First-principles data

* Al3GaP2Sb2 (Cm): r2SCAN+D4 theoretical smallest valence-to-conduction band gap at the same k-point 0.852 eV
* In2Pd3 (Fddd): SevenNet-l3i5 (machine-learned potential) volume per atom 18 Å3/atom
* ScZrNO2 (I212121): r²SCAN theoretical band gap 2.5 eV
* Mg2Ge5ZnO8 (P4mm): B3LYP theoretical smallest valence-to-conduction band gap at the same k-point 2.439 eV, median energy of optical excitations 7.482 eV
* CoTaTi2 (Ama2): HSE06 theoretical band gap 0.0 eV
* ordered In0.5Ga0.5N (R3m), shear strain of +1.2% between the [11-20] and [1-100] directions: HSE06@PBE theoretical band gap 1.1 eV [experimental value: In0.5Ga0.5N (alloy, wurtzite, P63mc): band gap 1.75 eV (film, 295 K, optical absorption)]
* MoKCs2Br6 (Fm-3m): optPBE-vdW (remark: doubtful) electron band mass 1.93 m_e
* GeBi2Te4 (R-3m), (10-10) plane strained biaxially by -1%: TASK theoretical smallest valence-to-conduction band gap at the same k-point 0.953 eV [experimental value: unstrained GeBi2Te4 (R-3m): band gap 0.2 eV (0 K)]